Computed values

Within r²SCAN, Ca2O2Cl3 (C2/m) is found to have a mean Cl–neighbor distance (3 nearest neighbors) of 2.798 Å.
PbGeAs2 (I-42d) was studied in MS1, where its E_f equals 0.12 eV/atom.
ZnAs2 (P-3m1) was studied in GGA-PBEsol, where its E_f equals 0.09 eV/atom. Experiment gives ZnAs2 (P21/c) a formation enthalpy of -73.61 kJ/mol (emf of a molten-salt cell).
Within DD-RSH-CAM, Y2ScInN4 (I4/mmm) (at 6 GPa) is found to have a theoretical E_gap of 1.63 eV.
Within PBEsol+D3(BJ), GeF₄ (germanium(IV) fluoride) (I4̄3m) (at 6 gigapascals) (remark: without LO-TO splitting) is found to have a highest phonon wavenumber at q = 0 (without LO–TO splitting) of 777 cm^-1.
Au₂CuIn₆Pd₃ (R3̄) was studied in OFR2, where its cell volume per atom equals 20.4 Å³ per atom.
Cl₆Cs₂MgSn (Fm3̄m) was studied in vdW-DF3-opt2, where its theoretical E_gap equals 3.05 eV.
AgAuCl₆ (R3̄) ((0001) biaxial strain, ε = -1.5%) was studied in HSE, where its theoretical lowest direct bandgap equals 1.586 eV.
zinc gallate spinel was studied in GGA-PBEsol, where its E_f equals -1.86 eV/atom.
Pd₂Rb₄S₃Se (Cm) was studied in r2SCAN+D3(BJ) (remark: doubtful: it includes the strain energy of another functional's geometry), where its E_f equals -1.10 eV/atom.
BiS₃Sb (P2₁/m) was studied in HSE, where its lowest zone-centre optic mode frequency (negative when imaginary) equals -108.2 cm^-1.
AlGaS₅ (I4̄) was studied in HSE, where its theoretical lowest direct bandgap equals 2.981 eV and its direction-averaged hole mass m_h (harmonic mean) equals 0.918 m0.
InAg (P63/mmc) was studied in MACE-MPA-0 (machine-learned potential), where its E_f equals 0.01 eV/atom.
Sc2Zr2BiSb (I4mm) was studied in PET-OMat-S (machine-learned potential), where its cell volume per atom equals 23.8 Å³ per atom.
Within GGA-PBEsol, CuRh₂RuTa₈ (I4/mmm) is found to have a mean density of states in a window of roughly ±0.4 eV centred on E_F of 0.896 states/eV per atom.
Within PBEsol0, Cl₂CsLi (P4/nmm) is found to have a theoretical lowest direct bandgap of 7.202 eV.